compound  space group  case  functional  remark  result  experiment
trigonal cesium thallium bromide CsTlBr₂  P3̄m1, #164  -  DFT-PBEsol  -  mh* (harmonic average over directions) 1.433 m₀; arithmetic mean of the Voigt and Reuss shear moduli 5.79 GPa; E_VRH 15.46 GPa; elastic constant C11 19.38 GPa; elastic constant C12 13.12 GPa  -
trigonal Ge₃Si₂Sn₃  P3m1, #156  -  DFT-PBE  -  cell volume per atom 27 Å³/atom  -
hexagonal zinc silicon nitride  P6̄m2, #187  -  DFT-PBEsol  -  DOS within ~0.2 eV of EF 0.398 states/eV per atom; Fermi-surface average of vF 3.600 10⁵ m/s  -
Cu2InGaO4  P-6m2  +1.5% uniaxial strain along [0001], other dimensions held  SevenNet-l3i5+D3(BJ) (machine-learned potential)  -  lowest ω_opt(Γ) (< 0 if imaginary) 30.36 cm⁻¹  -
orthorhombic lead zirconium tin oxide Pb₂ZrSnO₆  Amm2, #38  +2% (001) biaxial strain, out-of-plane dimension fixed  DFT-PBEsol  doubtful  mh* (harmonic average over directions) 1.579 m₀; energy difference ΔE with respect to the unstrained lattice 10.15 meV/atom  -
tetragonal magnesium tin oxide MgSnO₂  P4mm, #99  under 1 GPa  PBE+D3(BJ)  -  unit-cell parameter a 3.856 Å; cell parameter along the c axis 4.421 Å; mass density 4.422 g cm⁻³; ⟨dNN⟩ 2.054 Å; shortest Sn–neighbor distance in the first coordination shell 2.212 Å; maximum first-shell Sn–neighbour separation r_max 2.212 Å  -
orthorhombic aluminum scandium indium nitride AlScInN₃  Imm2, #44  -  PET-MAD-S 1.6+D3(BJ) (machine-learned potential)  -  ΔEf -1.2 eV atom⁻¹  -
MnPC  Pmm2  -  DFT-PBE  -  cell volume per atom 11 Å³/atom  -
SnGeBi2Te5  R3m  -  optB88-vdW  -  bulk modulus K 28 GPa  -
ZrP2  Pnma  -  MACE-MPA-0 (machine-learned potential)  -  cell volume per atom 16 Å³/atom  volume 16.69 Å³/atom (diffraction)
cubic Ca₄SeTe₃  Pm3̄m, #221  -  PBE0@PBE  -  theoretical min. direct gap 3.126 eV  -
orthorhombic cadmium zinc telluride Cd₄ZnTe₅  Imm2, #44  under biaxial strain of -1.5% in the (001) plane  optB88-vdW  -  mh* (harmonic average over directions) 0.132 m₀  -
monoclinic S₃Se₅W₄  Cm, #8  under biaxial strain of +0.75% in the (100) plane  PBE+D3(BJ)  -  cell volume per atom 19 Å³/atom  -
orthorhombic niobium chromium nitride NbCrN₂  Pmm2, #25  uniaxial strain ∥ [001]: +2.4%  CHGNet 0.3.0 (machine-learned potential)  -  energy difference ΔE with respect to the unstrained lattice 3.540 meV/atom; applied uniaxial stress (σ > 0 for tension) 4.563 GPa  -
indium gallium sulfide InGaS₂  -  2D form, +0.5% uniaxial strain along the shortest lattice vector  DFT-PBE  -  ionization potential (IP) 6.3 eV  -
hcp niobium metal  P6₃/mmc, #194  -  RPBE  -  DOS within ~0.2 eV of EF 1.434 states/eV per atom; Fermi-surface average of vF 4.744 10⁵ m/s  -